Calculated properties

MgPb4S5 (R-3m)
functional: HSE06 hybrid DFT
calculated band gap: 0.78 eV

Ca2SeF2 (P-3m1)
functional: SCAN+rVV10
calculated band gap: 3.05 eV

Ba4SrO5 (I4/m), +1.12% shear strain between [110] and [001]
functional: GGA-PBEsol
calculated band gap: 1.98 eV

Mg3BeSe4 (I-42m)
functional: B3LYP+SOC
calculated band gap: 4.06 eV

NbRb2Cl6 (Fm-3m)
functional: HSE06 hybrid DFT
calculated band gap: 0.00 eV

RuCo2NiSi8 (P4/mmm), +2% biaxial strain in the (001) plane
functional: HSE06 hybrid DFT
calculated band gap: 0.00 eV

3R-NbS2 (R3m), +0.5% biaxial strain in the (0001) plane
functional: HSEsol
calculated band gap: 0.00 eV
experimental value: unstrained NbS2 (2H, P63/mmc): band gap 0 eV (a metal, no gap)

AuSrBaSb (F-43m)
functional: rSCAN
calculated band gap: 0.81 eV

SrRh2Ge2 (I4/mmm)
functional: HSE06 hybrid DFT
calculated band gap: 0.00 eV

CsBrF2 (P6_3/mmc)
functional: HSE06 hybrid DFT
calculated band gap: 4.91 eV

barium zirconate (I4/mcm), under biaxial strain of -3% in the (001) plane
functional: r2SCAN-L
calculated band gap: 3.53 eV
experimental value: unstrained BaZrO3 (Pm-3m): band gap 5.02 eV (powder, diffuse reflectance)

Mo2N (P-31m), on the lattice of Nb2N
functional: LAK
calculated band gap: 0.00 eV
experimental value: unstrained Mo2N (phase not stated): band gap 0 eV (a metal, no gap)

ZrSe2 (R-3m)
functional: GW (G0W0@HSE06)
calculated band gap: 1.24 eV
experimental value: ZrSe2 (P-3m1): optical gap 1.2 eV (nominal composition, actually Se-deficient, optical measurements)

ZrNi2Si2 (I4/mmm), -2.25% biaxial strain in the (110) plane
functional: HSE12s
calculated band gap: 0.00 eV

NbAgCu4 (F-43m), on the lattice of NbRuCu4
functional: HSE06 hybrid DFT
calculated band gap: 0.00 eV

GaAl2NP2 (Imm2), at 1.5 GPa
functional: r2SCAN0
calculated band gap: 2.28 eV

cobalt digermanide (Cmce), under biaxial strain of -0.75% in the (001) plane
functional: HSE06 hybrid DFT
calculated band gap: 0.00 eV
experimental value: unstrained CoGe2 (phase not stated): band gap 0 eV (metallic, no gap)

Sn2Mg2P3As (C2), under biaxial strain of +1.5% in the (001) plane
functional: mBJ
calculated band gap: 1.79 eV

K2RbCsI4 (P2/m)
functional: GGA-PBEsol
calculated band gap: 3.80 eV

Mo2B3 (Imm2)
functional: HSE12s
calculated band gap: 0.00 eV

Al4CdP4Te (R3m)
functional: HSE06 hybrid DFT
calculated band gap: 0.85 eV

RhIrMoW (Pmmm)
functional: HISS
calculated band gap: 0.00 eV

RuLu2LiO6 (P2_1/c)
functional: LAK
calculated band gap: 1.22 eV

RbCs3N6Cl2 (P4)
functional: r2SCAN meta-GGA
calculated band gap: 4.55 eV

FeTi4 (I4/m)
functional: rev-vdW-DF2
calculated band gap: 0.00 eV

TiSi3O8 (P-4)
functional: PBEsol+DMFT
calculated band gap: 5.95 eV

CdAg2GeS3Se (Cm)
functional: HSE12s
calculated band gap: 1.57 eV

barium thiosilicate (Ama2), cell parameters taken from Sr2SiS4
functional: DD-RSH-CAM
calculated band gap: 4.66 eV

GeSi5 (P3m1)
functional: MN15
calculated band gap: 2.26 eV

Hf2PdAl3 (R-3m), on the lattice of Hf2NiAl3
functional: OFR2
calculated band gap: 0.00 eV

Ca2O2Cl3 (C2/m), uniaxial [100] strain of -2%
functional: MN15-L
calculated band gap: 0.00 eV

Lu2Ba2O5 (P4/mmm), (001) in-plane biaxial strain of +3%, no out-of-plane cell relaxation
functional: mTASK
calculated band gap: 4.27 eV